Computed values

compound; space group; case; functional; V/N [Å^3/atom]; experiment
Ag3 F8 H4 Li1; R-3m; -; PBEsol; 12.4; -
F6 K1 Na1 Zn2; Fm-3m; [001] axis strained uniaxially by +1.5%; PW91; 13.6; -
WMoO6; P4/n; -; PET-MAD-S 1.6 (machine-learned potential); 13.7; -
As1 Ga1 In1 Sb1; Cm; -; vdW-DF-C09; 29.0; -
γ′-WCo3; -; -; SevenNet-0 (machine-learned potential); 11.7; WCo3 (P63/mmc): volume 11.69 Å³/atom (diffraction)
ordered Hf0.5Zr0.5O2; P-421m; -; PBE+U; 13.0; -
Hf1 P2 S6; Fdd2; -; MACE-MPA-0 (machine-learned potential); 28.5; -
Fe2 O14 P4 Sr1; P-1; ferromagnetic (001) planes stacked antiferromagnetically; PBE; 12.9; Fe2 O14 P4 Sr1 (P-1): volume 12.15 Å³/atom (298 K, diffraction)
F12 Hf1 W1 Zr2; R-3m; -; PBEsol; 17.3; -
Cu1 O2 Zn1; Pmc21; -; PBE; 12.2; -
Al2 In2 O1 S5; C2; [100] axis strained uniaxially by +1%; PET-OMAD-S+D3(BJ) (machine-learned potential); 17.3; -
D022-TiGa3; -; -; CHGNet 0.3.0 (machine-learned potential); 16.0; volume 15.75 Å³/atom (diffraction)
Bi1 Ge2 Sb1 Te5; P1; P1 ordered phase, 67% dissimilar pairs; PET-MAD-S 1.6 (machine-learned potential); 32.9; -
F6 Mo1 Na3; Fm-3m; at 15 GPa; PBEsol; 12.2; -
CaCoSi2O6 pyroxene; -; [010] axis strained uniaxially by +1%; MACE-MPA-0 (machine-learned potential); 11.7; unstrained CaCoSi2O6 (C2/c): volume 11.09 Å³/atom (diffraction)
In1 Mn2 Pr2; Cmce; -; PBE; 24.8; -
C1 Si3; R3m; [1-100] axis strained uniaxially by -4.5%; Tersoff (force field); 14.0; -
Cd1 S2 Sn1; P4/mmm; -; PBEsol; 21.6; -
spinel CuV2S4; -; -; PBEsol; 16.5; -
Al2 O6 Pb1 Zr1; R32; -; SevenNet-l3i5+D3(BJ) (machine-learned potential); 10.5; -
beta-LiAl; Fd-3m; +1% uniaxial strain along [001]; PBE; 16.1; -
Cd4 S1 Se1 Te2; Pm; -2.4% isotropic strain within the (001) plane; r²SCAN; 30.4; -
B2 RuAl; Pm-3m; [001] axis strained uniaxially by -1.2%; SevenNet-l3i5 (machine-learned potential); 13.5; unstrained RuAl (Pm-3m): volume 13.39 Å³/atom (diffraction)
P1 Sb1 Sr1; P4/nmm; +2.4% isotropic strain within the (001) plane; r²SCAN; 30.3; -